Computed values

BEEF-vdW predicts that orthorhombic HfTiAu₈Zn₆ (Cmmm) (remark: doubtful: it includes the strain energy of another functional's geometry) has a formation energy of -0.2 eV per atom. DFT-PBEsol gives the (0 1 0) surface of orthorhombic Y₃RhPd₂InSn₂ (Amm2) (13.3 Å thick) an E_surf of 1.4 J/m². DFT (r2SCAN) predicts that SrCaAuZn (Amm2) has a formation energy of -0.5 eV per atom. WC gives the (1 0 1) surface of scheelite-type lutetium orthovanadate (4.5 Å thick) a calculated energy band gap of 3.5 eV. In the lab, bulk LuVO4 (I41/amd) shows a band gap of 3.76 eV (optical absorption). DFT (r2SCAN) predicts that Ti_As in trigonal BaZrAs₂O₈ (P3̄) (on 1 of 6 sublattice sites) has a calculated largest energy gap near the Fermi level of 4.677 eV and a calculated energy gap between occupied and unoccupied states of 0.000 eV. DFT-PBEsol gives Zn substituting for Cu in AgCuO2 (P63/mmc) (1 in 8) a density of states within about 0.4 eV of the Fermi energy of 0.635 states/eV per atom, an electron spin polarization in an energy window around EF of 10.54 %, a net spin magnetization integrated over the cell of 7.515 Bohr magnetons and a largest local spin magnetic moment μ_spin of 0.693 Bohr magnetons. DFT-PBEsol predicts that monoclinic Rb₂SbSnH (P2₁/m) has a directionally averaged hole effective mass (harmonic mean) of 0.335 m_e. hybrid DFT (HSE06) gives Sr_Ba in trigonal Ba₂H₃I (P3̄m1) (12.5% Sr doping) a calculated largest energy gap near the Fermi level of 3.115 eV and a calculated energy gap between occupied and unoccupied states of 3.115 eV. DFT-PBEsol predicts that the (0 0 1) surface of monoclinic Ba₄Sr₂Ca₃ (C2/m) (9.9 Å thick) has a workfunction of 2.5 eV. r²SCAN+D3(BJ) predicts that Si_As (site 1 of 4) in anorpiment (arsenic trisulfide) (on 1 of 16 sublattice sites) (remark: doubtful: it includes the strain energy of another functional's geometry) has a substitution energy of 0.0 eV. hybrid DFT (HSE06) gives the (1 0 0) surface of monoclinic Mg₃Hf₂TiN₆ (C2/m) (6.6 Å thick) a ⟨dNN⟩ of 2.104 Å, a height difference between the highest and lowest nuclei in the film of 4.413 Å and a closest atom–atom distance of 2.057 Å. BEEF-vdW predicts that the (112̄0) surface of hexagonal Co₄PdNi (P6̄m2) (3.8 Å thick) has a workfunction of 4.7 eV.